Ra₂PbO₄ (Pbam) by DFT-r2SCAN -> cell volume per atom 19.1 Å3/atom
Ba₈Bi₄H₂O (I4/mmm) by G₀W₀@HSE06 -> minimum direct G0W0 band gap (HSE06 starting point) 1.45 eV, minimum direct gap minus fundamental gap (G0W0 on HSE06) 0.00 eV
lithium hexafluorophosphate (P4₂/mcm) by DFT-HSE06 -> calculated minimum vertical gap between the valence and conduction bands 9.79 eV
Li7O2Br3 (I4/mmm) by DFT-PBE -> cell volume per atom 16.9 Å3/atom; vs observed: volume 14.66 Å³/atom (diffraction)